Simulation summary

We ran derived from diffusion Monte Carlo on cohesion (with LDA's fixed nodes) and from the RPA on formation and cohesion (on r²SCAN's orbitals) on Br1 F4 N1 O1 (space group I4cm) and found that its shortfall of the RPA's cohesive energy is 0.04 eV per atom.
When ordered Sr₀.₅Ca₀.₅P (space group P6̄2m) is calculated with HSE06, the calculated least direct gap is 1.83 eV.
We ran G0W0 from r²SCAN on CdAu2SiSeS3 (space group Cm) and found that its least direct gap by G0W0 from r2SCAN is 2.05 eV and its excess of the least direct gap over the band gap by G0W0 from r2SCAN is 0.28 eV.
We ran r²SCAN on Pd1 Sb1 Te1 (space group P2₁3) and found that its formation energy is -0.37 eV/atom.
When chalcopyrite BeSnAs2 (space group I-42d) is calculated with AFQMC on cohesion (with the RPA's size correction), the cohesive energy by AFQMC is 3.48 eV per atom and the share of the cohesive energy that comes from correlation is 47 %.
We ran r²SCAN+Gutzwiller on KSbO3-type Bi₃Ir₃O₁₁ and found that its mass enhancement by the Gutzwiller approximation is 1.07 and its root-mean-square local moment along one axis by the Gutzwiller approximation, on the most magnetic site is 1.34 μB.
When ordered Mg₀.₂₅Zn₀.₇₅Se (space group I4̄2m) is calculated with HSE06, the formation energy is -1.00 eV/atom.
When cesium phosphide (Cs₂P₃) (space group Fmmm) is calculated with HSE06, the calculated least direct gap is 1.46 eV.
We ran r²SCAN on Sc4Cu2O (space group I4/mmm) (remark: the magnetic order is undecided) and found that its magnetic moment is 0.11 μB/atom.
We ran r²SCAN on intermetallic Li₃SrPd (space group I4mm) and found that its density is 3.03 g/cm³, its energy above competing phases is 32 meV/atom, its cohesive energy is 2.35 eV/atom and its states at Fermi level is 0.39 per eV per atom.
When Sr5Ti5O13 (space group P-1) is calculated with r²SCAN, the bulk modulus is 140 GPa.
When the (101) Li2 Mn1 S4 Si1 surface (space group I4̄) is calculated with r²SCAN (remark: may be polar), the surface energy is 0.60 J/m2.
When lithium hafnium hydride (LiHf₂H₆) (space group I4/mmm) is calculated with r²SCAN, the shear modulus is 46 GPa and the Young's modulus is 118 GPa.
When lithium silver iodide (LiAgI₂) (space group P3m1) is calculated with r²SCAN, the formation energy is -0.85 eV/atom.
We ran r²SCAN on the (0001) surface of ZrFe3Ge2 (space group P63/mmc) and found that its surface energy is 1.82 J/m2.
We ran r²SCAN on a (001)-oriented surface of magnesium manganese telluride (Mg₃MnTe₄) (space group I4̄2m) and found that its surface energy is 0.51 J/m2.
We ran r²SCAN on Mo1 O7 Te2 (space group P2₁/c) and found that its shear modulus is 23 GPa and its Young's modulus is 55 GPa.
We ran diffusion Monte Carlo on cohesion (with LDA's fixed nodes) on Li2BaSiTe4 (space group I-42m) and found that its cohesive energy by diffusion Monte Carlo is 3.51 eV per atom.
When barium cobalt silicide (BaCo₁₂Si₆) (space group R3̄m) (no spin) is calculated with r²SCAN, the density is 6.85 g/cm³, the cohesive energy is 4.70 eV/atom and the states at Fermi level is 0.852 per eV per atom.
We ran AFQMC on cohesion (with the RPA's size correction) on Al2 C1 S1 (space group P3̄m1) and found that its cohesive energy by AFQMC is 5.196 eV per atom and its share of the cohesive energy that comes from correlation is 32 %.
We ran the RPA on the bulk modulus (on r²SCAN's orbitals) on intermetallic Y₂NiSn₆ (space group Amm2) and found that its bulk modulus by the RPA is 74.1 GPa.
We ran AFQMC on the volume (with the RPA's size correction and r²SCAN's curve) on elpasolite (K₂NaAlF₆) and found that its bulk modulus by AFQMC is 59 GPa and its volume by AFQMC is 13.15 Å³ per atom. Experiment gives it a volume of 13.36 Å³/atom (diffraction).
When LaRhIn (space group P-62m) is calculated with PBEsol, the shear modulus is 28 GPa and the Young's modulus is 75 GPa.
We ran r²SCAN on NdFe2Al (space group Pmma) and found that its density is 6.39 g/cm³, its energy above competing phases is 45 meV/atom and its states at Fermi level is 0.51 per eV per atom.
When potassium zinc phosphide (KZn₄P₃) (space group R3̄m) is calculated with LAK, the density is 3.97 g/cm³ and the energy above competing phases is -11 meV/atom.
We ran r²SCAN on tetragonal CuRh₂O₄ and found that its largest atomic moment is 0.43 μB, its magnetisation is 0.15 T, its size of the spin polarisation at Fermi level is 94 % and its lead of parallel spins over the best other order is 11 meV per magnetic atom. In experiments on it, the ordered moment is 0.56 μB (for Cu, reduced by quantum fluctuations, at 4 K, by neutron diffraction, on a powder).
We ran r²SCAN on a (010)-oriented surface of lanthanum tin silicide (La₃SnSi) (space group Cmmm) and found that its surface energy is 0.95 J/m2.
We ran PBEsol on a (100)-oriented surface of manganese cobalt silicide (MnCoSi₂) (space group P2₁) (no spin) and found that its surface energy is 2.50 J/m2.
When the (013) intermetallic ReCoBe surface (space group Imma) is calculated with r²SCAN, the work function is 4.67 eV.
We ran r²SCAN on yttrium nickel silicide (YNiSi₃) (space group Cmmm) and found that its shear modulus is 94 GPa and its Young's modulus is 226 GPa.
We ran r²SCAN+rVV10 on the (010) C₁₄H₁₂N₄S₂F₂ surface (space group P1̄) and found that its surface energy is 0.12 J/m2.
We ran r²SCAN on intermetallic Fe₃Pt₄Al (space group Pmmm) and found that its density is 14.43 g/cm³, its energy above competing phases is 24 meV/atom, its cohesive energy is 5.55 eV/atom and its states at Fermi level is 0.48 per eV per atom.